[DFT (LDA)] GaHF2 (P4/mmm, no. 123): E_f = -1.84 eV per atom
[DFT-PBE] cubic SrTiO3 (Pm-3m, no. 221): length of lattice vector a = 3.941 Å, mass density = 4.977 g/cm3, average nearest-neighbor distance ⟨dNN⟩ = 2.134 Å, minimum distance from Ti to its nearest neighbors = 1.971 Å, largest Ti–ligand distance in the first coordination shell = 1.971 Å [measured: a = 3.905 Å (cubic perovskite, single crystal, XRD), density 5.122 g/cm³ (293 K)]
[DFT-PBEsol] MnFeNi2 (C2/m, no. 12) (remark: not the ground state): DOS within ~0.2 eV of EF = 1.547 states/eV per atom, ⟨vF⟩ = 2.154 10⁵ m/s, spin polarization around the Fermi energy = 8.77 %, largest atomic spin magnetic moment = 2.146 μB
[DFT-r2SCAN] Sn7Si5 (Cm, no. 8): mass density = 4.755 g/cm3, average nearest-neighbor distance ⟨dNN⟩ = 2.543 Å, length of lattice vector a = 18.82 Å, lattice parameter b = 4.290 Å, c lattice constant = 8.642 Å, cell angle beta (conventional cell) = 103.4 deg
[DFT-PBE] HoTb2Co4Si4 (Immm, no. 71): length of lattice vector a = 4.003 Å, lattice parameter b = 6.575 Å, c lattice constant = 13.21 Å
[DFT-PBEsol] Pd2Ni2SiGe3 (Pm), -1% biaxial strain in the (001) plane: average volume per atom = 14.1 A^3/atom
[MACE-MPA-0+D3(BJ) (machine-learned potential)] NaLaZr2O6 (Fm-3m, no. 225): E − E(I-42m) = 122.8 meV/atom
[MACE-MPA-0 (machine-learned potential)] hexagonal PtSn, uniaxial [11-20] strain of -2% (remark: without LO-TO splitting): maximum zone-center phonon frequency (no LO-TO splitting) = 162 1/cm
[DFT-PBEsol] Pt3Cd3Ga2 (Pmm2, no. 25): average volume per atom = 16.8 A^3/atom
[PET-OMat-S (machine-learned potential)] cubic perovskite SrHfO3: bulk modulus B = 162 GPa
[HSE06@PBE] HT-clinoenstatite MgSiO3, uniaxial [100] strain of +1%: computed E_gap = 6.33 eV [measured: unstrained MgSiO3 (enstatite, Pbca): band gap 8.8 eV (300 K, normal-incidence specular reflectance)]
[PET-MAD-S 1.6 (machine-learned potential)] In2Al3NAs4 (R3m, no. 160): E_f = -0.37 eV per atom
[DFT-PBE] Cd2ZnSe3 (I4/mmm): mass density = 6.511 g/cm3, average nearest-neighbor distance ⟨dNN⟩ = 2.742 Å, length of lattice vector a = 3.999 Å, c lattice constant = 16.82 Å, average nearest-neighbor distance at the 6-coordinate Cd site = 2.839 Å
[DFT-PBEsol] cubic PbZrO3, Pmmm initial structure (remark: doubtful: it includes the strain energy of another functional's geometry): E − E(P4mm) = 25.10 meV/atom
[DFT-PBE] NiSi (P213), on the lattice of RuSi: Voigt-Reuss-Hill Poisson ratio ν_VRH = 0.235, polycrystalline longitudinal sound velocity = 3.663 km s⁻¹, S-wave velocity of the polycrystalline material = 2.156 km s⁻¹, elastic Debye temperature θD = 300.4 K [measured: unstrained NiSi (Pnma): Debye temperature 497 K (single crystal, calorimetric, T^3 term of the low-temperature specific heat)]
[MACE-MPA-0 (machine-learned potential)] Pb2SSe (R-3m), at 1 GPa: average volume per atom = 28.1 A^3/atom